Computed values

| Crystal | Space group | Case | experiment | Method | Calculated band-gap energy [eV] |
|---|---|---|---|---|---|
| wurtzite CdSe | P63mc | - | band gap = 1.75 eV (wurtzite, 298 K) | GW (G0W0@PBE) | 1.33 |
| tetragonal YAsO4 | I4_1/amd, No. 141 | same cell size and shape as YPO4 | - | mBJ | 6.46 |
| sphalerite (ZnS) | - | biaxial ε∥ = -3%, (001) plane | unstrained ZnS (sphalerite, F-43m): band gap = 3.6 eV | HSE06 hybrid DFT | 3.51 |
| zinc-blende MgSe | F-43m, No. 216 | - | band gap = 4.0 eV (zincblende) | HSE06@PBE | 3.56 |
| trigonal ordered In0.5Ga0.5P | P3m1, No. 156 | under uniaxial strain of +3.6% in the [0001] direction | unstrained In0.5Ga0.5P (alloy, F-43m): band gap = 1.9 eV (298 K, direct, disordered, lattice-matched to GaAs, spectroscopic ellipsometry) | HSE06@PBE | 1.20 |
| bcc K | - | under uniaxial strain of +2% in the [110] direction | unstrained K (Im-3m): band gap = 0 eV (a metal, no gap) | r2SCAN meta-GGA | 0.00 |
| trigonal ScAl2N3 | P3m1, No. 156 | under uniaxial strain of +3% in the [0001] direction | - | DFT (PBEsol) | 2.78 |
| tetragonal ordered LiAl0.5Ga0.5Te2 | I-4, No. 82 | - | - | optB88-vdW | 1.85 |
| cubic BaF2 | Fm-3m | -1.2% uniaxial strain along [001] | unstrained BaF2 (Fm-3m): band gap = 10.6 eV (probably a direct gap, at 298 K, by two-photon absorption) | DFT (PBEsol) | 6.72 |
| CaAl2Si2-type BaMg2As2 | P-3m1 | - | - | HSE06@PBE | 1.70 |
| antifluorite Li2S | Fm-3m, No. 225 | biaxially strained by +2.4% in the (111) plane, cell otherwise fixed | - | GW (G0W0@PBE) | 4.97 |
| ZnO | - | biaxial ε∥ = -0.5%, (0001) plane | unstrained ZnO (P63mc): band gap = 3.44 eV | DFT (PBE) | 0.79 |